formula & symmetry & system & theory & remark & result & measured \\
\hline
(11$\bar{2}$0) ordered Sn$_{0.2}$Ge$_{0.8}$S$_{0.2}$Se$_{0.8}$ surface & R3m, #160 & 3.9-Å-thick slab & DFT-PBEsol & - & ionization energy 4.94 eV & - \\
(010) Mo$_4$V surface & C2/m, #12 & 6.6-Å-thick slab & rev-vdW-DF2 & - & density of states within about 0.2 eV of the Fermi level 1.139 states/eV per atom & - \\
(001) CrHf$_2$N$_3$ surface & I4/mmm, #139 & 6.6-Å-thick slab & HSEsol & - & calculated band gap 0.00 eV & - \\
(110) Mg$_2$S$_2$SeZn surface & Cmc2$_1$, #36 & 12.0-Å-thick slab & hybrid DFT (HSE06) & - & ionization energy 7.04 eV & - \\
InSbSe$_2$ & R$\bar{3}$m, #166 & P atom occupying a Se lattice site, 1 in every 14 substituted & DFT (LDA) & doubtful: it includes the strain energy of another functional's geometry & substitution energy 0.66 eV & - \\
C$_5$Si$_4$W & R3m, #160 & Nb atom occupying a W lattice site, 1 in every 4 substituted & DFT (r2SCAN) & - & substitution energy -1.02 eV & - \\
LiCoSO4F & P-1 & Fe substituting for Co (site 1 of 2), 1 in 4 & DFT-PBEsol & doubtful & calculated widest gap near the Fermi level 0.603 eV & - \\
(110) Au$_3$CuPd$_2$Sn$_6$ surface & C2/m, #12 & 4.1-Å-thick slab & vdW-DF-C09 & - & calculated band gap 0.00 eV & - \\
La$_2$MgO$_6$Ti & P2$_1$/c, #14 & Br atom occupying an O lattice site (site 3 of 3), 1 in every 24 substituted & r²SCAN+D3(BJ) & - & calculated widest gap near the Fermi level 3.491 eV; calculated gap between filled and empty levels 0.000 eV & - \\
Ga$_2$SrYZn$_2$ & P$\bar{3}$m1, #164 & - & DFT-PBEsol & - & volume 21.7 Å³/atom & - \\
Zn3V2O8 & Cmce & Hg substituting for Zn (site 2 of 2), 1 in 6 & r²SCAN+D3(BJ)-ATM & - & substitution energy 3.28 eV & - \\
(110) HgLiTe$_2$Tl surface & C2/m, #12 & 8.6-Å-thick slab & hybrid DFT (HSE06) & - & calculated band gap 1.87 eV & - \\
CCuNS & P6$_3$mc, #186 & Ti atom occupying a Cu lattice site, 1 in every 8 substituted & N12-SX & - & calculated widest gap near the Fermi level 0.980 eV; calculated gap between filled and empty levels 0.928 eV; net spin moment of the cell 3 μB; largest spin moment on one atom 1.669 μB & undoped CCuNS (P63mc): band gap 3.6 eV \\
selenium dioxide (SeO$_2$) & Pmc2$_1$, #26 & Bi atom occupying a Se lattice site (site 2 of 2), 1 in every 8 substituted & PBEsol+D3 & - & net spin moment of the cell 1 μB; largest spin moment on one atom 0.611 μB & - \\
(010) Cl$_2$Cs surface & C2/m, #12 & 9.4-Å-thick slab & HSE03 & - & electron affinity 3.80 eV & - \\
Mg$_2$PtSn & P4/mmm, #123 & - & DFT-PBEsol & without LO-TO splitting & highest zone-center phonon frequency 270 cm-1 & - \\